Crystal	Space group	Case	Method	Result	measured
Cu3Au-type HfIr3	-	-	SOGGA	atomic volume 15 Å3/atom	volume 15.13 Å³/atom (diffraction)
monoclinic In2GaAsBi2	Cm	lattice parameters set to In2GaAsSb2 values	TASK	density of states within about 0.2 eV of the Fermi energy 0.329 states/eV per atom	-